Compound & Space group & System & Method & Remark & V/N [Å3/atom] & measured \\
\hline
Cu3VAsO8 & #2 & random substitutional alloy & r2SCAN & - & 11.9 & - \\
Al0.969B0.031As & #216 & random substitutional alloy & r2SCAN & - & 22.6 & - \\
LaTi0.75Cr0.25O3 & #62 & random substitutional alloy & r2SCAN+U & - & 12.4 & - \\
chromium(II) orthophosphate & #14 & - & r2SCAN+U & - & 11.8 & - \\
(Mn0.75Ca0.25)2SiO4 & #62 & random substitutional alloy & r2SCAN+U & - & 12.1 & - \\
Cr2Ga0.5Ge0.5C & #194 & random substitutional alloy & r2SCAN & - & 11.8 & - \\
Sr2V0.25Ru0.75O4 & I4/mmm & random alloy & r2SCAN+U & One of its two starts of the spins gave no result, and may have been far lower, so its energies are only upper limits & 13.6 & - \\
InN0.979As0.021 & P63mc & random alloy & r2SCAN & - & 15.8 & - \\
gadolinium titanate & #12 & - & r2SCAN & - & 15.2 & - \\
Cu2V0.5As1.5O7 & #15 & random substitutional alloy & r2SCAN & - & 12.8 & - \\
InRhO3 & #167 & random substitutional alloy & r2SCAN & - & 11.7 & - \\
Heusler MgPd2Sb & - & - & r2SCAN & - & 17.1 & - \\
Hf0.75Nb0.25O2 & #14 & random substitutional alloy & r2SCAN & - & 11.4 & - \\
Cd0.375Zn0.625GeAs2 & #122 & random substitutional alloy & r2SCAN+rVV10 & - & 23.2 & - \\
Cd0.25Zn0.75SnAs2 & #122 & random substitutional alloy & r2SCAN+rVV10 & - & 25.7 & - \\
Ge2.667Si0.333N4 & #176 & random substitutional alloy & r2SCAN & - & 12.1 & - \\
ZnSe0.927O0.073 & #216 & random substitutional alloy & r2SCAN & - & 21.7 & - \\
V2P5O16 & #13 & - & r2SCAN & - & 13.8 & - \\
Gd0.625Y0.375VO3 & #62 & random substitutional alloy & r2SCAN+U & - & 11.4 & - \\
VH2 & I4/mmm & - & r2SCAN & - & 6.6 & VH2 (Fm-3m): volume 6.49 Å³/atom (diffraction) \\
GdTi0.125Sc0.875O3 & #62 & random substitutional alloy & r2SCAN+U & - & 12.4 & - \\
Sn0.636Zr0.364Se2 & P-3m1 & random alloy & r2SCAN+rVV10 & - & 26.4 & - \\
Cu2CdGeTe3.6Se0.4 & #121 & random substitutional alloy & r2SCAN+rVV10 & - & 27.6 & - \\
Co3InSnS2 & R-3m & - & r2SCAN & - & 15.4 & - \\